Calculated properties

* NbSiSe4Br4 [P-1]: DFT-LDA formation energy -0.61 eV/atom
* ordered Sb2Se1.5S1.5 [Pmc2_1]: r²SCAN+D4 formation energy -0.29 eV/atom
* Ca3P3N7 [Cc]: r2SCAN meta-GGA formation energy -1.06 eV/atom
* La2CuAuGa4 [Amm2]: r²SCAN+rVV10 incompressibility 89 GPa
* VMnOsGe [F-43m]: r2SCAN meta-GGA formation energy -0.16 eV/atom
* V2N [Pnma]: r2SCAN meta-GGA net spin moment 0.00 μB per atom
* TiFeCo2 [Pm-3m]: r2SCAN meta-GGA formation energy -0.31 eV/atom
* HgMnSnSe4 [P222]: r2SCAN meta-GGA cell volume per atom 28.6 Å³ per atom
* Ba3TiTc2O9 [P4/mmm]: r²SCAN linear response, mean field mean-field Néel temperature T_N from linear-response theory 1145 K
* LuIr3B2 [P6/mmm]: DFT (PBE) cell volume per atom 13.4 Å³ per atom
* Tm2Ge(TeO6)(TeO3)2 [P3]: r²SCAN+rVV10 crystallographic density D_x 6.24 g cm⁻³, formation energy with respect to competing phases 107 meV per atom
* In2GeP2 [R3m]: r2SCAN meta-GGA formation energy -0.28 eV/atom
* Ag2CuVTe4 [P-42m]: r2SCAN meta-GGA calculated energy gap 0.61 eV
* MoCl3 [Pm-3m]: r²SCAN+rVV10 net spin moment 0.00 μB per atom
* Co4N [Pm-3m]: DFT (PBE) maximum local moment m_max 1.97 μ_B, μ_0M_s 1.43 T, modulus of the electron spin polarization P(E_F) 85 %, energy of the lowest non-ferromagnetic order relative to the ferromagnetic state 103 meV per magnetic atom [experimental value: Co4N (Pm-3m): ordered moment 1.48 μB (film, for Co, 300 K, XMCD)]
* rock-salt VC [Fm-3m]: r2SCAN meta-GGA crystallographic density D_x 5.87 g cm⁻³, formation energy with respect to competing phases 72 meV per atom, cohesive energy 6.68 eV/atom, Fermi-level density of states 0.54 per eV per atom [experimental value: density 5.71 g/cm³ (cubic, theoretical density), cohesive energy 6.875 eV per atom (NaCl type)]
* BaZrF6 [Fm-3m]: DFT (PBE) cell volume per atom 25.0 Å³ per atom [experimental value: BaZrF6 (Cmme): volume 15.02 Å³/atom (293 K, diffraction)]
* AgTcO(PO4) [C2/c]: r2SCAN meta-GGA maximum local moment m_max 1.43 μ_B, μ_0M_s 0.00 T, energy of the lowest non-ferromagnetic order relative to the ferromagnetic state -236 meV per magnetic atom
* ReF4 [I4/mmm]: r2SCAN meta-GGA crystallographic density D_x 7.07 g cm⁻³, formation energy with respect to competing phases 49 meV per atom, cohesive energy 4.36 eV/atom [experimental value: ReF4 (tetragonal): density 7.49 g/cm³ (298 K)]
* BaPtIn2 [Cmcm]: DFT (PBE) net spin moment 0.00 μB per atom
* K2HgBr4 [Pbam]: r²SCAN+rVV10 crystallographic density D_x 4.34 g cm⁻³, cohesive energy 2.59 eV/atom
* hexagonal Na3Bi [P6_3/mmc]: DFT (PBE) calculated energy gap 0.00 eV [experimental value: Na3Bi (P63/mmc): band gap 0.3 eV (film, 2 layers, 5 K, scanning tunnelling spectroscopy)]
* BaSO4 [I41/amd]: DFT (PBE) formation energy -2.17 eV/atom [experimental value: BaSO4 (barite, Pnma): formation enthalpy -2.544 eV/atom (298 K)]
* Mn6GeSbO12 [R3]: r2SCAN meta-GGA (remark: the magnetic order is undecided) maximum local moment m_max 4.08 μ_B, μ_0M_s 0.38 T, modulus of the electron spin polarization P(E_F) 100 %, energy of the lowest non-ferromagnetic order relative to the ferromagnetic state -44 meV per magnetic atom